When InSc2AlN4 (P-4m2) (+1.5% biaxial strain in the (001) plane) is calculated with r2SCAN0, the calculated direct gap Eg,dir is 3.987 eV.
We ran r2SCAN meta-GGA on Ga3Al2N5 (R3m) (+0.75% biaxial strain in the (0001) plane) and found that its hole effective mass (harmonic mean over directions) is 0.573 m_e, its E(ε) − E(0) is 1.816 meV atom⁻¹ and its average in-plane normal stress (+ tensile, − compressive) is 3.621 GPa.
When CdTe is calculated with GW (G0W0 from PBE), the calculated direct gap Eg,dir is 1.458 eV. Measurements on it find a band gap of 1.45 eV (cubic).
When Al2PSb (R3m) is calculated with HSE06@PBE, the calculated direct gap Eg,dir is 0.969 eV.
We ran PBE+D3(BJ) on WVS2Se2 (P3m1) (+2% biaxial strain in the (0001) plane, other dimensions held) and found that its average nearest-neighbor distance is 2.436 angstrom, its shortest W–neighbor distance in the first coordination shell is 2.424 angstrom and its longest W–X distance (X = first-shell neighbor) is 2.544 angstrom.
We ran MACE-MPA-0 (machine-learned potential) on Fe8CN (Fm-3m) and found that its mean atomic volume is 10.7 Å^3/atom.
We ran DFT-LDA on a sheet of Mo3WS8 (+0.8% biaxial strain in its plane) and found that its calculated energy gap is 1.76 eV.
We ran r2SCAN+D3(BJ) on SnSi2O6 (C2) (+1% uniaxial strain along [100]) and found that its calculated energy gap is 3.83 eV.
We ran DFT (PBEsol) on Sr2HfZrO6 (P4/mmm) (at 20 GPa) and found that its electron effective mass m* is 0.44 m_e.
We ran PET-OMat-S (machine-learned potential) on TiNb3Cu6Al2 (P-3m1) and found that its mean atomic volume is 14.5 Å^3/atom.
When BN (Fm-3m) is calculated with GW (G0W0 from PBE), the calculated direct gap Eg,dir is 6.714 eV. When BN (hexagonal (layered), P63/mmc) is measured, the smallest direct gap is 6.42 eV (film, 300 K, photocurrent excitation spectroscopy).
We ran DFT (PBEsol) on Ga3As2N (Cc) and found that its mean atomic volume is 18.1 Å^3/atom.
When Mg4S3Te (P3m1) is calculated with DFT (PBEsol), the enthalpy of formation is -1.23 eV atom⁻¹.
When PbSnBi2 (R3m) is calculated with DFT (PBE), the enthalpy of formation is 0.12 eV atom⁻¹.
When Ta3Se2 (Aem2) is calculated with MACE-MPA-0 (machine-learned potential), the mean atomic volume is 22.8 Å^3/atom.
When GaAl3N4 (Cm) is calculated with PBE+D3, the hole effective mass (harmonic mean over directions) is 0.664 m_e.
When WNb (Pm-3m) (on the lattice of WMo) is calculated with DFT-LDA, the electronic DOS in a window of about ±0.2 eV centered on the Fermi energy is 0.475 states/eV per atom, the avg. Fermi velocity vF is 9.902 10⁵ m/s, the unscreened plasma energy averaged over polarisation directions is 9.146 eV and the direction-averaged resistivity scaling figure of merit (ρ0λ) is 6.102 10⁻¹⁶ Ω m².
When VTi3Si4 (Pmmm) is calculated with PET-OMat-S (machine-learned potential), the bulk modulus B0 is 140 GPa.
We ran r2SCAN meta-GGA on BaSr2CrO5 (I4/mcm) and found that its net spin moment is 0.22 μB per atom.
When In4PAs3 (P-43m) is calculated with DFT (PBEsol), the enthalpy of formation is -0.19 eV atom⁻¹.
When AsNbO4 (P-1) is calculated with MACE-MPA-0+D3(BJ) (machine-learned potential), the lowest zone-centre optic mode frequency (negative when imaginary) is 62.78 cm^-1.
We ran DFT (PBEsol) on Zn8Se7Te (R3m) (+0.75% uniaxial strain along [0001]) and found that its lattice parameter a is 4.019 angstrom, its cell parameter along the c axis is 79.47 angstrom, its ρ is 5.392 g/cm³, its average nearest-neighbor distance is 2.456 angstrom, its shortest Se–neighbor distance in the first coordination shell is 2.433 angstrom and its longest Se–X distance (X = first-shell neighbor) is 2.458 angstrom.
We ran DFT (PBE) on AuCu2Co (F-43m) and found that its mean atomic volume is 13.5 Å^3/atom.
When PbHgSe2 (R-3m) is calculated with PW91, the avg. Fermi velocity vF is 4.686 10⁵ m/s.